Simulation summary

- CaNdNiTaO6 (P-1): r2SCAN+U shear modulus 78 GPa, Young's modulus 203 GPa
- orpiment (diarsenic trisulfide) (P21/c), Ge-for-As substitution (Ge_As): the study of a defect (r2SCAN+rVV10, along one configuration coordinate) room-temperature width of the acceptor's emission band 0.44 eV, defect's Huang-Rhys factor 24.2
- disodium diselenide (P63/mmc): HSE06 theoretical least direct gap 1.41 eV, theoretical band gap with spin-orbit coupling 1.27 eV
- (010) Li4Ir3Al5 surface (Imm2): r2SCAN surface energy 1.3 J/m²
- Ta2Se (P4/nmm): r2SCAN+rVV10 volume 19 Å³ per atom; vs observed: volume 18.67 Å³/atom (diffraction)
- V9N4 (R-3m): r2SCAN formation energy -1.0 eV per atom
- (102) Fe3Ni5Si surface (P4/mmm): r2SCAN surface energy 2.3 J/m²
- (130) ordered Ga0.5Al0.5N surface (Pmc21): r2SCAN+rVV10 surface energy 2.4 J/m²
- MoBTe3 (P-3m1), start: r²SCAN: G0W0@r2SCAN least direct gap by G0W0 from r2SCAN 1.30 eV, excess of the least direct gap over the band gap by G0W0 from r2SCAN 0.08 eV
- orthorhombic barium dichloride (Pnma): r2SCAN bulk modulus 33 GPa; vs observed: bulk modulus 47.2 GPa
- Ba2Ti2Si3O12 (P213): r2SCAN flatness of the equilibrium shape 1, elongation of the equilibrium shape 1, sphericity of the equilibrium shape 0.95
- MnNi3 (I4/mmm): r2SCAN density 8.54 g/cm³, energy above competing phases 71 meV/atom, cohesive energy 4.43 eV/atom, states at Fermi level 0.91 per eV per atom